When ordered Cd0.4Hg0.6S in R3m, No. 160 (uniaxially strained by +2.4% along [1-100]) is calculated with Stillinger-Weber (force field), the volume per atom is 25.3 Å³ per atom. We ran HSE06 on B2 IrAl in Pm-3m, No. 221 (uniaxial ε_[001] = +1.5%, ε_⊥ = 0) and found that its E_strained − E_unstrained is 2.113 meV atom⁻¹ and its tension-positive uniaxial stress is 1.871 GPa. When Mn3NbAg8 in P3m1, No. 156 (at a pressure of 10 GPa) is calculated with PBEsol, the electronic DOS in a window of about ±0.4 eV centered on the Fermi energy is 0.756 states/eV per atom, the spin polarization P close to the Fermi level is -43.94 % and the maximum atom-resolved spin moment is 3.913 μB. When BeAg2SnTe4 in P1 is calculated with r²SCAN-L, the calculated energy gap is 0.00 eV. When Co5Si3 in Cmmm, No. 65 is calculated with r²SCAN-L, the electronic DOS in a window of about ±0.2 eV centered on the Fermi energy is 0.461 states/eV per atom, the spin polarization P close to the Fermi level is 12.73 % and the maximum atom-resolved spin moment is 0.686 μB. When La2NiPtGa4Al8 in I4/mmm, No. 139 is calculated with PBEsol (remark: without LO-TO splitting), the top zone-centre optical mode is 369 cm-1. We ran optB88-vdW on PbMn2F6 in P-31m, No. 162 (FM state) and found that its E_form is -2.59 eV/atom. We ran HSE06 on RbCrSe2 in R-3m, No. 166 (up-down-up-down spin configuration) and found that its calculated energy gap is 1.88 eV. When Ce2HfO6 in P-3m1 (-3% uniaxial strain along [0001]) is calculated with LAK (remark: doubtful), the electron effective mass m* is 4.52 m₀. We ran PET-OMat-S (machine-learned potential) on Ru6PtPd in Fm-3m and found that its lowest ω_opt(Γ) (< 0 if imaginary) is 75.86 cm-1. We ran PBEsol on HfTiIn4Al6 in I-42m, No. 121 and found that its volume per atom is 19.4 Å³ per atom. When InAl5P2As4 in P3m1, No. 156 (biaxially strained by -0.5% in the (0001) plane) is calculated with r²SCAN, the directionally averaged hole effective mass (harmonic mean) is 0.311 m₀, the median optical excitation energy is 4.874 eV, the E_strained − E_unstrained is 0.628 meV atom⁻¹ and the average in-plane stress (tensile positive) is -0.868 GPa. When Ga5P3Se3 in Pmm2, No. 25 is calculated with HSE06, the calculated energy gap is 1.62 eV. We ran rVV10 on CO2 in Pnma, No. 62 (at a pressure of 3 GPa) and found that its lowest ω_opt(Γ) (< 0 if imaginary) is 60.93 cm-1. We ran r²SCAN+rVV10 on Fe5Si in C2/m, No. 12 (without spin polarization) (remark: doubtful: it includes the strain energy of another functional's geometry) and found that its total energy with respect to the ferromagnetically initialised solution is 698.9 meV per Fe atom. We ran r²SCAN on zircon-type ScVO4 in I41/amd (-1.2% uniaxial strain along [001]) and found that its median optical excitation energy is 6.881 eV, its E_strained − E_unstrained is 1.482 meV atom⁻¹ and its tension-positive uniaxial stress is -3.193 GPa. When Ti4S2Se5Te in P3m1 is calculated with HSE12s, the calculated energy gap is 0.00 eV. When Ag2Au6GaSb in C2 is calculated with HSE06, the E_form is -0.03 eV/atom. We ran PBEsol on ScAsTe in P4/nmm, No. 129 and found that its volume per atom is 21.3 Å³ per atom. When Re3VS4Te4 in R3m (on the lattice of Re3SnS4Te4) is calculated with PBEsol, the electronic DOS in a window of about ±0.4 eV centered on the Fermi energy is 0.282 states/eV per atom. We ran HSE06+D3 on N in P63/mmc, No. 194 (remark: doubtful: two programs disagree under rev-vdW-DF2) and found that its volume per atom is 21.6 Å³ per atom. When fluorite-type SnO2 in Fm-3m, No. 225 is calculated with PBEsol, the volume per atom is 10.9 Å³ per atom. When SnO2 (P42/mnm) is measured, the volume is 11.92 Å³/atom (diffraction). We ran LDA on stannite Cu2MnSnS4 in I-42m and found that its electronic DOS in a window of about ±0.2 eV centered on the Fermi energy is 0.180 states/eV per atom, its spin polarization P close to the Fermi level is 27.98 % and its maximum atom-resolved spin moment is 4.167 μB. Experiment gives it an ordered moment of 4.28 μB (single crystal, for Mn, 2 K, single-crystal neutron diffraction). We ran r²SCAN+D3(BJ) on BaAgNaSe2 in Cmme, No. 67 (remark: doubtful: it includes the strain energy of another functional's geometry) and found that its E_form is -1.23 eV/atom. We ran r²SCAN on Cs2Sn2STe2 in C2/m, No. 12 and found that its E_form is -0.77 eV/atom. We ran r²SCAN on Cd2HgZnSe4 in Pm, No. 6 and found that its directionally averaged hole effective mass (harmonic mean) is 0.198 m₀. When C14H8Se2 in Pbca, No. 61 (at a pressure of 2 GPa) is calculated with N12, the directionally averaged hole effective mass (harmonic mean) is 1.288 m₀. We ran HSE06+D3 on C9H7N5 in P-1 (at 3 GPa) and found that its lattice parameter along the a axis is 5.469 angstrom, its b lattice parameter is 6.762 angstrom, its c is 10.78 angstrom, its mass density is 1.662 g/cc, its average nearest-neighbour interatomic distance is 1.160 angstrom and its shortest H nearest-neighbour distance is 1.077 angstrom. We ran PBEsol on Y2Pt3PdCd2 in P3m1, No. 156 and found that its volume per atom is 19.5 Å³ per atom. We ran DD-RSH-CAM on SrZrBiSbO8 in Cm, No. 8 and found that its calculated E_g (direct) is 3.253 eV. When Cs2NaLi2Br5 in P-1, No. 2 is calculated with TASK, the electron effective mass m* is 0.45 m₀. When CdHgZn4S6 in P3m1, No. 156 is calculated with B1WC, the calculated energy gap is 1.72 eV.